Lattice thermal conductivity at 300 K, by material and method

CaSnO3 (Pnma). Experiment gives 0.03 W/(cm K), or 3 W/(m K) (thermal conductivity, ceramic, 337.4 K, sample density 5.08 g/cm3, water absorption 0.57%, longitudinal heat flow) and 0.0302 W/(cm K), or 3.02 W/(m K) (thermal conductivity, ceramic, 317.9 K, sample density 5.08 g/cm3, water absorption 0.57%, longitudinal heat flow). Calculations give 6.9 W/(m K) with Boltzmann equation in PET-MAD, on a structure that the potential relaxed and DFT didn't, by the Boltzmann equation in a learned potential.

diamond cubic Si (Fd-3m). Measurements give 1.5 W/(cm K), or 150 W/(m K) (thermal conductivity, diamond) and 148 W/(m K) (thermal conductivity, fcc, 298 K). Calculations give 150.8 W/(m K) with PET-OMat-S (machine-learned potential), 162.3 W/(m K) with DFT-r2SCAN and 127.9 W/(m K) with DFT-PBEsol.

orthorhombic Ni2Si. Measurements give 25 W/(m K) (thermal conductivity, 298 K). Calculations give 4.6 W/(m K) with DFT-r2SCAN.

alpha-Ta5Si3. In the lab it is 9.96 W/(m K) (thermal conductivity, 293 K). Calculations give 12 W/(m K) with DFT-r2SCAN.

hexagonal VB2. Measurements give 42.3 W/(m K) (thermal conductivity, AlB2 type). Calculations give 100 W/(m K) with DFT-r2SCAN.

chalcopyrite CdGeAs2 (I-42d). Measurements give 4 W/(m K) (thermal conductivity, chalcopyrite). Calculations give 7.48 W/(m K) with DFT-r2SCAN, 6.473 W/(m K) with DFT-PBEsol and 6.081 W/(m K) with PET-OMAD-S (machine-learned potential).

YPO4 (I41/amd). Measurements give 12.02 W/(m K) (thermal conductivity, polycrystal, 98% dense, 293 K, from thermal diffusivity and specific heat). Calculations give 16.47 W/(m K) with Boltzmann equation in PET-MAD, on a structure that the potential relaxed and DFT didn't, by the Boltzmann equation in a learned potential.

scheelite SrWO4 (I41/a). Experiment gives 3 W/(m K) (thermal conductivity, single crystal, 298 K). Calculations give 3.1 W/(m K) with DFT-r2SCAN, 2.497 W/(m K) with DFT-PBEsol and 2.57 W/(m K) with Boltzmann equation in the hybrid HSE06.